We ran DFT-PBEsol on PbSrSi in Pnma and found that its DOS within ~0.4 eV of E_F is 0.537 states/eV per atom. We ran AM05 on VTa2Hf3N6 in P3m1 (remark: doubtful) and found that its DOS within ~0.4 eV of E_F is 0.350 states/eV per atom. We ran DFT-r2SCAN on Cr3Ti2Hf2N7 in R3m (remark: doubtful) and found that its DOS within ~0.4 eV of E_F is 0.274 states/eV per atom, its spin polarization P close to the Fermi level is -33.70 % and its largest local magnetic moment (spin contribution) is 2.461 Bohr magnetons. We ran r²SCAN+SOC on Y3MgLi2S6 in C2/m (under +2.25% shear between [001] and [010]) and found that its DOS within ~0.4 eV of E_F is 0.228 states/eV per atom. When NbTaN2 in P-3m1 (lattice parameters set to TaMoN2 values) is calculated with DFT-r2SCAN, the DOS within ~0.4 eV of E_F is 0.259 states/eV per atom. We ran BEEF-vdW on Ti4ZnRh in P4/nmm (at 16 GPa) and found that its DOS within ~0.4 eV of E_F is 0.696 states/eV per atom. When Bi2Cu4AgNi5 in Cm is calculated with DFT-HSE06, the DOS within ~0.4 eV of E_F is 0.365 states/eV per atom. We ran OFR2 on Nb2Pt2GeSi in Pmc21 (on the lattice of Nb2Ni2GeSi) and found that its DOS within ~0.4 eV of E_F is 0.508 states/eV per atom. We ran DFT-HSE06 on Gd2BaSe3 in C2/m (under biaxial strain of +1.6% in the (100) plane, other dimensions fixed) and found that its DOS within ~0.4 eV of E_F is 0.353 states/eV per atom, its largest local magnetic moment (spin contribution) is 7.181 Bohr magnetons, its strain energy per atom is 6.394 meV atom⁻¹ and its direction-averaged in-plane stress σ_ip (positive for tension) is 2.216 GPa. When Cu3AlTi in R3m (ordered R3m structure with 50% unlike-atom pairs) is calculated with BEEF-vdW, the DOS within ~0.4 eV of E_F is 0.485 states/eV per atom. We ran AM05 on Ni2La3N6 in I4/mmm (lattice parameters set to La3Ni2O6 values) and found that its DOS within ~0.4 eV of E_F is 1.006 states/eV per atom. When Al2Co8TaW in P3m1 is calculated with DFT-HSE06, the DOS within ~0.4 eV of E_F is 0.468 states/eV per atom, the spin polarization P close to the Fermi level is -14.11 % and the largest local magnetic moment (spin contribution) is 1.982 Bohr magnetons. We ran rSCAN on AgCu2O4 in Imma (-1% biaxial strain in the (010) plane) and found that its DOS within ~0.4 eV of E_F is 0.435 states/eV per atom. When PbRuO3 in Pnma (at 2 GPa) is calculated with DFT-PBEsol, the DOS within ~0.4 eV of E_F is 0.676 states/eV per atom, the spin polarization P close to the Fermi level is -12.78 % and the largest local magnetic moment (spin contribution) is 0.523 Bohr magnetons. When Sc2AsSb in R-3m is calculated with DFT-HSE06, the DOS within ~0.4 eV of E_F is 0.124 states/eV per atom. We ran rVV10 on W6TaHfS12Se4 in Imm2 (under 2 GPa pressure) and found that its DOS within ~0.4 eV of E_F is 0.209 states/eV per atom. We ran DFT-r2SCAN on Co7Nb6 μ phase (under 15 GPa pressure) and found that its DOS within ~0.4 eV of E_F is 1.038 states/eV per atom, its spin polarization P close to the Fermi level is -13.22 % and its largest local magnetic moment (spin contribution) is 1.648 Bohr magnetons. When TaPt3TeSe7 in Pm is calculated with r²SCAN+D3(BJ), the DOS within ~0.4 eV of E_F is 0.353 states/eV per atom. When Pb4GeSi7 in P3m1 (at 2 GPa) is calculated with DFT-PBEsol, the DOS within ~0.4 eV of E_F is 0.433 states/eV per atom. When HfSc5N6 in C2/m (-1% [100] uniaxial strain) is calculated with DFT-PBEsol, the DOS within ~0.4 eV of E_F is 0.121 states/eV per atom, the strain energy per atom is 1.534 meV atom⁻¹ and the longitudinal stress in uniaxial tension (+) or compression (−) is -4.221 GPa. When Hf5S6Te4 in P3m1 is calculated with mBEEF, the DOS within ~0.4 eV of E_F is 0.216 states/eV per atom. When CdCu2O3 in Pmmn is calculated with DFT (LDA), the DOS within ~0.4 eV of E_F is 0.293 states/eV per atom. We ran DFT-HSE06 on CrTi2CN2 in Fmm2 (under 4 GPa pressure) and found that its DOS within ~0.4 eV of E_F is 0.184 states/eV per atom and its largest local magnetic moment (spin contribution) is 2.397 Bohr magnetons. When Al2Ta4CN in P312 is calculated with DFT-PBEsol, the DOS within ~0.4 eV of E_F is 0.377 states/eV per atom and the configurational energy (P-3m1 ordering taken as zero) is 1.714 meV atom⁻¹. We ran DFT (LDA) on Nb4TeS7 in P3m1 (under +1.12% shear between [11-20] and [0001]) and found that its DOS within ~0.4 eV of E_F is 0.549 states/eV per atom. When VSi2C3 in P3m1 (at 6 GPa) is calculated with DFT-PBEsol, the DOS within ~0.4 eV of E_F is 0.244 states/eV per atom. In the lab, V2ZnO4 (I41/amd) at ambient pressure shows an ordered moment of 0.65 μB (for V, 1.8 K, neutron powder diffraction). We ran DFT-PBEsol on tetragonal V2ZnO4 (under 2 GPa pressure) and found that its DOS within ~0.4 eV of E_F is 0.611 states/eV per atom and its largest local magnetic moment (spin contribution) is 1.523 Bohr magnetons. When Cr5B3 in I4/mcm is calculated with DFT (LDA), the DOS within ~0.4 eV of E_F is 0.826 states/eV per atom. When Pd2Zn in Pnma is calculated with DFT-r2SCAN, the DOS within ~0.4 eV of E_F is 0.314 states/eV per atom. We ran DFT-r2SCAN on Zn2LaSi2N in Cmmm (lattice parameters set to LaMn2Si2N values) and found that its DOS within ~0.4 eV of E_F is 0.386 states/eV per atom. We ran rMS-RPBEl on Al7Ni2Nb2Ta in Cm (under 8 GPa pressure) and found that its DOS within ~0.4 eV of E_F is 0.566 states/eV per atom. We ran r²SCAN+rVV10 on Sn3V2SSe9 in P3m1 and found that its DOS within ~0.4 eV of E_F is 0.361 states/eV per atom, its spin polarization P close to the Fermi level is 69.89 % and its largest local magnetic moment (spin contribution) is 1.528 Bohr magnetons.